When CsCl-type rhodium aluminide (at 3 gigapascals) is calculated with PBEsol (remark: without LO-TO splitting), the highest-frequency Γ mode without LO–TO splitting is 294 cm-1.
We ran PBE on MnFe2Ni3 in #10 (ε_biax = +3% in the (001) plane) and found that its maximum first-shell Fe–neighbour separation r_max is 2.668 Å and its ε⊥ (normal to the (001) plane) is -1.796 %.
We ran PBE on LaYTa2O8 in #3 (+1% uniaxial deformation along [010], cell otherwise fixed) and found that its hole effective mass (harmonic mean over directions) is 2.432 mₑ.
We ran rev-vdW-DF2 on ZrTiCl6 in P-31m and found that its DOS within ~0.2 eV of EF is 0.519 states/eV per atom, its DOS spin polarization near EF is 78.81 % and its largest local magnetic moment (spin contribution) is 0.498 μ_B.
When platinum disulphide in #164 (+0.8% axial strain in the [1-100] direction) is calculated with GFN1-xTB (tight binding), the cell volume per atom is 17 Å³ per atom. When unstrained PtS2 (P-3m1) is measured, the volume is 18.26 Å³/atom (diffraction).
When MnFeNi2 in #47 (+2% biaxial strain in (100), no Poisson relaxation) is calculated with RPBE, the DOS within ~0.2 eV of EF is 0.777 states/eV per atom, the DOS spin polarization near EF is -51.81 % and the largest local magnetic moment (spin contribution) is 3.351 μ_B.
We ran PBE on InGaAlP3 in #8 (at 4 gigapascals) and found that its calculated minimum direct energy gap is 1.693 eV.
We ran LDA on NbCrSi in #189 and found that its calculated energy band gap is 0.0 eV.